First-principles data

WCr2Si6 in C222, (001) surface, 19.2 Å film
functional: PBE
remark: doubtful
work function Φ: 4.2 eV

Hf4As2O4BrCl in P1
functional: MACE-MPA-0+D3(BJ) (machine-learned potential)
polycrystalline shear modulus in the Voigt-Reuss-Hill approximation: 43.49 GPa
aggregate Young's modulus Y (VRH): 117.0 GPa
highest Γ-point phonon frequency of the simulation cell: 506.0 cm^-1
mixing energy relative to Hf$_{2}$AsO$_{2}$Cl and Hf$_{2}$AsO$_{2}$Br in the P21 structure: 1.521 meV atom⁻¹
Hill-averaged Poisson ratio: 0.345
longitudinal wave speed c$_{L}$ in a polycrystal: 4.499 km/s

GeSi7 in Pm, Ga substituting for Si (site 7 of 7), 1 in 28
functional: PBE
energy of substitution: 0.5 eV

Ti$_{2}$Rh$_{5}$Cu$_{2}$Al$_{5}$ in P4mm
functional: optB88-vdW
density of states within about 0.4 eV of the Fermi energy: 0.505 states/eV per atom
spin polarisation in the vicinity of the Fermi level: 1.82 %

MgBrI in P3m1, 2D sheet, 3 layers
functional: r2SCAN
remark: doubtful
ionization potential: 6.5 eV

ordered Zr$_{0.5}$Ti$_{0.5}$Pb in Pmma
functional: LDA
a-axis lattice constant: 8.281 Å
b: 4.116 Å
c: 5.038 Å

ZrPbO$_{4}$ in I4$_{1}$/amd
functional: PBEsol
atomic volume: 14 Å³/atom

PdPt7Se8 in Pm
functional: PBEsol
mixing energy relative to PdSe and PtSe in the P42/m structure: -0.994 meV atom⁻¹

ordered Ge$_{0.75}$Si$_{0.25}$O$_{2}$ in Cmmm, In$_{\mathrm{Ge}}$ (site 2 of 2), 1 in 6
functional: PBEsol
remark: doubtful
M$_{tot}$ per cell: 0.106 μB
maximum local spin moment: 0.007 μB

GaTeCl in Pnnm, 2D sheet, 1 layer
functional: PBE+D3(BJ)
electron effective mass m*: 0.31 m_e

geversite (platinum diantimonide)
functional: MACE-MPA-0 (machine-learned potential)
formation energy per atom: -0.5 eV atom⁻¹
measured: formation enthalpy = -161 kJ/mol, or -0.556 eV per atom (at 298 K, by direct synthesis calorimetry)

Li3Ga2AlO6 in C2/m, (100) surface, 8.6 Å film
functional: HSE06@PBE
computed band-gap energy: 3.9 eV